First-principles data

WCa3N3 [P6_3/m]; GGA-PBEsol; formation enthalpy -0.9 eV per atom
β′-Mg9Si5; BEEF-vdW; formation enthalpy -0.1 eV per atom
h-WO3 [P6/mmm]; r²SCAN; formation enthalpy -2.3 eV per atom; vs lab value: WO3 (P21/c): formation enthalpy = -842.9 kJ/mol
Ni2Cu3Ti [R3m]; SevenNet-l3i5 (machine-learned potential); formation enthalpy -0.1 eV per atom
SbIn3S6 [P2_1/m]; GGA-PBEsol; formation enthalpy -0.5 eV per atom
CaPbBa2Se3S [P1]; HSE; formation enthalpy -1.8 eV per atom
ordered In0.75Ga1.25NAs [P3m1]; GGA-PBEsol; formation enthalpy 0.0 eV per atom
Ir4Co4RhTi3 [P2/m]; mBEEF (remark: doubtful: it includes the strain energy of another functional's geometry); formation enthalpy -0.6 eV per atom